Computed values

Task: estimate the r²SCAN result for Lu2ScAlO6 [I4/m] (at 8 GPa).
Answer: lattice constant a 5.284 Å, lattice constant c 7.553 Å, density 8.154 g/cm³, mean distance to the nearest neighbour 1.945 Å, shortest distance from O to its first shell of neighbours 1.802 Å and longest distance from O to its first shell of neighbours 2.290 Å

Q: What does PBE give for YSc2N3 [P-3m1]?
A: The lattice constant a is 3.290 Å, the lattice constant c is 8.054 Å, the density is 4.857 g/cm³, the mean distance to the nearest neighbour is 2.311 Å, the shortest distance from N to its first shell of neighbours is 2.294 Å and the longest distance from N to its first shell of neighbours is 2.388 Å.

Q: What does PBEsol give for TaWSi4 [Cmmm] (-2.25% uniaxial strain along [001])?
A: The lattice constant a is 4.571 Å, the lattice constant b is 8.010 Å, the lattice constant c is 4.466 Å, the density is 9.692 g/cm³, the mean distance to the nearest neighbour is 2.598 Å and the shortest distance from Si to its first shell of neighbours is 2.595 Å.

Q: What does PBEsol give for NbN [P63mc]?
A: The lattice constant a is 3.150 Å, the lattice constant c is 5.955 Å, the density is 6.938 g/cm³ and the mean distance to the nearest neighbour is 1.965 Å.
Experimentally, NbN (phase not stated) has a density of 8470 kg/m³.

Task: estimate the LDA result for TaNbN2 [Imm2].
Answer: lattice constant a 2.873 Å, lattice constant b 2.874 Å, lattice constant c 10.18 Å, density 11.93 g/cm³ and mean distance to the nearest neighbour 2.196 Å

Q: What does PBE+D3(BJ) give for HfSnS4 [P3m1] (+2% biaxial strain parallel to (0001))?
A: The lattice constant a is 3.708 Å, the lattice constant c is 11.53 Å, the density is 5.147 g/cm³, the mean distance to the nearest neighbour is 2.577 Å, the shortest distance from Hf to its first shell of neighbours is 2.563 Å and the longest distance from Hf to its first shell of neighbours is 2.563 Å.

Q: What does r²SCAN give for K4CdP2 [R-3m] (+0.8% uniaxial deformation along [11-20])?
A: The lattice constant a is 5.684 Å, the lattice constant c is 27.07 Å, the density is 2.165 g/cm³, the mean distance to the nearest neighbour is 2.911 Å, the shortest distance from K to its first shell of neighbours is 3.232 Å and the longest distance from K to its first shell of neighbours is 3.979 Å.
In experiments on unstrained K4CdP2 (R-3m), a = 5.681 Å (single crystal, single-crystal X-ray diffraction).

Task: estimate the PBE result for Ge5SnN8 [Pm] (+1% biaxial strain parallel to (100)).
Answer: lattice constant a 8.174 Å, lattice constant b 3.202 Å, lattice constant c 8.367 Å, density 5.191 g/cm³, mean distance to the nearest neighbour 1.873 Å and shortest distance from Sn to its first shell of neighbours 1.987 Å

Q: What does r²SCAN give for InGa3As4 [P3m1]?
A: The lattice constant a is 4.072 Å, the lattice constant c is 26.95 Å, the density is 5.353 g/cm³ and the mean distance to the nearest neighbour is 2.485 Å.

Q: What does PBE give for CdHg3STe3 [Pmm2] (+0.75% uniaxial deformation along [100])?
A: The lattice constant a is 4.625 Å, the lattice constant b is 9.205 Å, the lattice constant c is 6.420 Å, the density is 6.859 g/cm³, the mean distance to the nearest neighbour is 2.742 Å and the shortest distance from Te to its first shell of neighbours is 2.842 Å.

Task: estimate the r2SCAN+D3(BJ) result for beta-MgCl2 [P-3m1] (+0.5% biaxial strain parallel to (0001)).
Answer: lattice constant a 3.638 Å, density 2.374 g/cm³, mean distance to the nearest neighbour 2.502 Å, shortest distance from Cl to its first shell of neighbours 2.502 Å, longest distance from Cl to its first shell of neighbours 2.502 Å and strain normal to the (0001) plane -0.294 %
When unstrained MgCl2 (P-3m1) is measured, a = 3.641, c = 5.927 Å (diffraction). When unstrained MgCl2 (hexagonal, R-3m) is measured, the density is 2.33 g/cm³.

Q: What does PBEsol give for TiSi2O6 [C222] (at a pressure of 2 GPa)?
A: The lattice constant a is 5.125 Å, the lattice constant b is 9.357 Å, the lattice constant c is 5.803 Å, the density is 2.387 g/cm³ and the mean distance to the nearest neighbour is 1.637 Å.

Q: What does PBEsol give for TlSbPBr [R3m] (-0.8% biaxial strain in the (0001) plane)?
A: The lattice constant a is 3.941 Å, the lattice constant c is 24.36 Å, the density is 6.647 g/cm³, the mean distance to the nearest neighbour is 2.868 Å, the shortest distance from Tl to its first shell of neighbours is 3.083 Å and the longest distance from Tl to its first shell of neighbours is 3.185 Å.

Task: estimate the PBEsol result for Si2CN4 [Aea2].
Answer: lattice constant a 5.508 Å, lattice constant b 14.01 Å, lattice constant c 4.874 Å, density 2.194 g/cm³ and mean distance to the nearest neighbour 1.498 Å
Measurements on Si2CN4 (Aea2) find a = 5.44, b = 13.58, c = 4.81 Å (powder, diffraction, on the paper's own axes).

Task: estimate the PBE result for NiAl2In [P2/m] (+2.4% biaxial strain parallel to (001)).
Answer: lattice constant a 5.417 Å, lattice constant b 3.113 Å, lattice constant c 8.516 Å, density 5.384 g/cm³, mean distance to the nearest neighbour 2.641 Å and shortest distance from In to its first shell of neighbours 2.608 Å

Task: estimate the PBE+U result for SrInCrF6 [P-31c].
Answer: lattice constant a 6.077 Å and lattice constant c 9.705 Å